Calculated properties

calcite-type FeBO3 [R-3c] by PBEsol -> ΔHf -1.82 eV per atom
CaC2-type KO2 by HSE06+D3 (remark: in its own antiferromagnetic order) -> total magnetic moment per atom 0.00 Bohr magnetons per atom
Rb3Ta2AsS11 [Cc, monoclinic], geometry from r2SCAN plus rVV10 nonlocal correlation by TASK -> theoretical bandgap energy 2.50 eV [experiment: optical gap 2.21 eV (powder, electronic absorption spectroscopy)]
rocksalt TbN by PBEsol -> volume 14.6 A^3/atom [experiment: volume 15.01 Å³/atom (diffraction)]
matlockite-type SrClF [P4/nmm, tetragonal] by PBEsol -> lattice constant a 4.086 Å, c-axis length 6.912 Å [experiment: a = 4.126, c = 6.958 Å]
zincblende CdS by vdW-DF2 -> volume 27.9 A^3/atom [experiment: volume 24.81 Å³/atom (diffraction)]
H4B2O4 [P2_1/c, monoclinic] by LAK -> volume 8.7 A^3/atom [experiment: volume 8.98 Å³/atom (273 K, diffraction)]
antifluorite Li2O by LAK -> c33 223 GPa